[r²SCAN+U] Fe3O4 (R-3): volume = 13.9 Å³/atom [measured: Fe3O4 (Fd-3m): volume 10.53 Å³/atom (10 K, diffraction)]
[HSE06] RbTlI2Br2 (Pnna): formation energy = -0.95 eV/atom
[HSE06] BaPtI4 (I4/mcm): computed least direct gap = 2.02 eV, computed band gap with spin-orbit coupling = 1.73 eV
[r2SCAN] LiCa2Mn2P3 (Cmcm): bulk modulus = 55 GPa
[r2SCAN] LiHf2O3(BO3) (P21/c): density = 7.43 g/cm³, cohesive energy = 7.02 eV/atom
[r²SCAN+rVV10] BNO4 (Cc), (111) surface (remark: perhaps lowered by a distortion): surface energy = 0.44 J/m2
[r²SCAN+rVV10] KMgP (P4/nmm): density = 2.12 g/cm³, energy above competing phases = -172 meV/atom, cohesive energy = 2.91 eV/atom
[r2SCAN] Hf2V5Ni3 (Pmma): density = 9.28 g/cm³, energy above competing phases = 50 meV/atom, cohesive energy = 5.22 eV/atom, states at Fermi level = 0.79 per eV per atom
[r²SCAN+rVV10] YB3O6 (P1): bulk modulus = 61 GPa
[r2SCAN] HgSiSF6 (P-1), (101) surface: surface energy = 0.13 J/m2
[SCAN] CsKTe (P63): formation energy = -1.21 eV/atom
[r2SCAN] Na2HfF6 (P-31m): magnetic moment = 0.00 μB/atom